formula & symmetry & system & functional & atomic volume [Å3/atom] & experimental value \\
\hline
Ta$_2$Nb$_2$CN & P3m1 & (11$\bar{2}$0) in-plane biaxial strain of -1% & r2SCAN+SOC & 13.5 & - \\
calcium bismuth antimonide (Ca$_2$BiSb$_2$) & Immm & (100) in-plane biaxial strain of -1.2% & rMS-RPBEl & 30.9 & - \\
Ca$_4$Po$_3$Te & Pm$\bar{3}$m & (001) in-plane biaxial strain of +1.2% & PET-MAD-S 1.6 (machine-learned potential) & 34.7 & - \\
Pt-Ga compound Pt$_5$Ga & P2/m & - & PBEsol & 14.8 & - \\
NiAs-type NbS & - & (10$\bar{1}$0) in-plane biaxial strain of -1.5% & LAK & 16.2 & unstrained NbS (P63/mmc): volume = 15.42 Å³/atom (diffraction) \\
Ti-Ta-Pt compound TiTa$_2$Pt & Ama2 & - & r2SCAN+SOC & 16.7 & - \\
Sn3Ge2 & Imm2 & - & PBEsol & 29.9 & - \\
ordered Sn$_{0.5}$Si$_{0.5}$O$_2$ & I$\bar{4}$ & - & HSE06 & 18.4 & - \\
Mo-Ir-Al compound Mo$_2$IrAl$_9$ & P312 & - & r2SCAN & 14.9 & - \\
Hf-Ni-Cu compound HfNi$_2$Cu & P4/mmm & - & r2SCAN & 13.3 & - \\
W-Ru-Ni compound WRuNi$_2$ & P4/mmm & - & LAK & 13.0 & - \\
potassium silver oxide (KAgO$_2$) & C2/c & - & r2SCAN+D3(BJ) & 19.1 & - \\